Calculated properties

Crystal, Space group, Case, lab value, Method, Result
V8Se3S, I4mm, -, -, rVV10, electronic DOS in a window of about ±0.4 eV centered on the Fermi energy 0.826 states/eV per atom; Hill-averaged shear modulus G_H 39.38 GPa; E_Hill 100.9 GPa; ω_max(Γ) of the simulation cell 351.6 cm^-1; energy relative to the composition-weighted average of V2S and V2Se in their P4/nmm forms -0.636 meV atom⁻¹; ν_H 0.281
TaPt2, Immm, under 3 GPa pressure, TaPt2 (Cmcm) at ambient pressure: volume 15.90 Å³/atom (diffraction), r2SCAN+SOC, volume per atom 15.6 Å³/atom
Hf2NbCN, R3m, -, -, r2SCAN, calculated band gap 0.00 eV
RhPt4Al5, P4/mmm, -, -, vdW-DF3-opt2, electronic DOS in a window of about ±0.2 eV centered on the Fermi energy 0.391 states/eV per atom
zinc-blende MgSe, F-43m, -1.6% biaxial strain in the (001) plane, -, PBEsol on HSE06 bands+SOC, "directionally averaged electron mobility at 300 K 319.8 cm²/Vs; average electron mobility μ_e parallel to the strain plane at 300 K 317.9 cm²/Vs; cross-plane electron mobility (normal to the strained plane, 300 K) 323.4 cm²/Vs; μ_p at 300 K (isotropic average) 18.75 cm²/Vs; average μ_h in the strain plane at 300 K 20.88 cm²/Vs; component of the hole mobility tensor normal to the strained plane at 300 K 14.48 cm²/Vs"
HfAu4, I4/m, -, -, HSE06, calculated band gap 0.00 eV
TiTaWAl, Pmmm, -, -, HISS, electronic DOS in a window of about ±0.2 eV centered on the Fermi energy 0.530 states/eV per atom; Fermi-surface average of v_F 3.855 10⁵ m/s
V2MoRu, P4/mmm, -, -, LDA, electronic DOS in a window of about ±0.2 eV centered on the Fermi energy 0.542 states/eV per atom; Fermi-surface average of v_F 4.351 10⁵ m/s